crystal	space group	system	functional	result	expt.
HfLa6O12Pb	R-3, no. 148	-	r²SCAN+rVV10	calculated band-gap energy 3.2 eV	-
Hf2Al	P63/mmc	(11-20) surface	r²SCAN	work function Φ 4.3 eV	-
V3(PO4)2	P4332	-	r²SCAN+U	bulk modulus B0 145 GPa	-
orthorhombic SrPbO3	Pnma	start: r²SCAN	GW (G0W0@r²SCAN)	calculated band-gap energy 1.6 eV	band gap = 1.76 eV (optical)